Simulation summary

According to hybrid DFT (HSE06), Rb2CaMnF6 (Fm-3m) has a largest absolute integrated magnetization in any Mn atomic sphere of 4.28 μ_B. According to hybrid DFT (HSE06), tetragonal Sr2MnNbO6 (I4/m) has a largest absolute integrated magnetization in any Mn atomic sphere of 3.27 μ_B. According to hybrid DFT (HSE06), trigonal CsNaSbCl6 (P312) has a largest absolute integrated magnetization in any Sb atomic sphere of 0.19 μ_B and a largest absolute integrated magnetization in any Cl atomic sphere of 0.10 μ_B. According to hybrid DFT (HSE06), monoclinic GaVF4 (C2/c) has a largest absolute integrated magnetization in any V atomic sphere of 1.55 μ_B. According to hybrid DFT (HSE06), orthorhombic CuSeCl (Cmce) has a largest absolute integrated magnetization in any Cu atomic sphere of 0.33 μ_B and a largest absolute integrated magnetization in any Se atomic sphere of 0.17 μ_B. According to hybrid DFT (HSE06), Cu3O2(SeO4) (Cmc21) has a largest absolute integrated magnetization in any Cu atomic sphere of 0.62 μ_B. At the hybrid DFT (HSE06) level, monoclinic LaCoGeSi (P2_1/m) shows a largest absolute integrated magnetization in any Co atomic sphere of 1.40 μ_B. According to hybrid DFT (HSE06), rhombohedral bismuth chromite (R3m) has a largest absolute integrated magnetization in any Cr atomic sphere of 2.40 μ_B. In the lab, BiCrO3 (C2/c) shows an ordered moment of 2.55 μB (for Cr, by neutron diffraction). At the hybrid DFT (HSE06) level, triclinic Mn3Sn(PO4)6 (P1) shows a largest absolute integrated magnetization in any Mn atomic sphere of 2.58 μ_B and a largest absolute integrated magnetization in any O atomic sphere of 0.21 μ_B. According to hybrid DFT (HSE06), monoclinic Cs2CdFe3F12 (C2/m) has a largest absolute integrated magnetization in any Fe atomic sphere of 4.10 μ_B and a largest absolute integrated magnetization in any F atomic sphere of 0.12 μ_B. At the hybrid DFT (HSE06) level, trigonal Ce2ONS (P3m1) shows a largest absolute integrated magnetization in any Ce atomic sphere of 0.87 μ_B. At the hybrid DFT (HSE06) level, hexagonal K3NaOs2O9 (P6_3/mmc) shows a largest absolute integrated magnetization in any Os atomic sphere of 0.36 μ_B and a largest absolute integrated magnetization in any O atomic sphere of 0.15 μ_B.